At the HSEsol level, Mn4Nb2O9 (P-3c1) (remark: of the electrons alone, at long wavelengths) shows an index of refraction of 2.17 and a refractive index anisotropy (Δn) of 0.0800.
According to revPBE+D3, PS4Tl3 (Pnma) (remark: D3 may have made this false) has an E_f of -0.52 eV atom⁻¹.
At the HSE06 hybrid DFT level, Cs2MgSe8Sn3 (P2_12_12_1) (cell and ions relaxed in r2SCAN+rVV10) (remark: it relaxed far from the starting structure) shows a calculated band-gap energy of 2.15 eV. In experiments on it, the band gap is 1.92 eV (orthorhombic).
At the PBE0 level, C15 HfCo2 (Fd-3m) shows a mean atomic volume of 14.9 Å^3/atom. As measured, it has a volume of 13.68 Å³/atom (diffraction).
According to G0W0@r²SCAN, Tl2BiP2S7 (C2/c) (on the r2SCAN+rVV10 structure) has a calculated lowest direct bandgap of 3.24 eV.
According to LAK, HfO3Sr (Pnma) has a mean atomic volume of 13.9 Å^3/atom.
According to GGA-PBEsol, Re4Si7 (Cm) has a mean atomic volume of 13.6 Å^3/atom.
According to HSE06 hybrid DFT, trigonal I3Sb has an E_f of -0.38 eV atom⁻¹. Measurements on it find a formation enthalpy of -100.4 kJ/mol, or -0.2601 eV/atom (hexagonal, 298 K).
At the RPBE level, Cs2Ge3S8Zn (P2_1/c) (remark: it relaxed far from the starting structure) shows a unit cell dimension a of 7.524 Å, a lattice parameter b of 17.587 Å, a c lattice constant of 16.712 Å and a unit cell parameter beta of 119.55 deg.
At the revPBE+D3 level, sillenite Bi12O20Si shows a c33 of 130 GPa, a c44 of 27.3 GPa and a c66 of 27.3 GPa. Experiment gives Bi12O20Si (I23) a C44 of 24.7 GPa (cubic, single crystal, 298 K).
At the PBE+D3 level, Na2O7Ti3 (P2_1/m) shows a mean atomic volume of 12.1 Å^3/atom. In experiments on Na2O7Ti3 (P21/m), the volume is 12.16 Å³/atom (diffraction).
At the r²SCAN+D3 level, PbHfO3 (Pbam) shows an ε_s of 88.0. In experiments on it, the static permittivity is 90 (powder).
According to LAK, Cu2Mg (Fd-3m) has an E_f of -0.10 eV atom⁻¹. Measurements on it find a formation enthalpy of -35.1 kJ/mol (cubic, 298 K).
At the SCAN level, La2O2Te (I4/mmm) shows a calculated lowest direct bandgap of 2.57 eV.
At the vdW-DF3-opt2 level, Co2TiGa (Fm-3m) shows an E_f of -0.53 eV atom⁻¹. In the lab, Co2TiGa (Fm-3m) shows a formation enthalpy of -217 kJ/mol (give or take 0.027, at 298 K, by direct synthesis calorimetry).
At the HISS level, B1 MgO (structure relaxed at the r²SCAN level) shows a calculated lowest direct bandgap of 7.80 eV. In experiments on MgO (Fm-3m), the band gap is 8.0 eV (rock-salt, approximate value).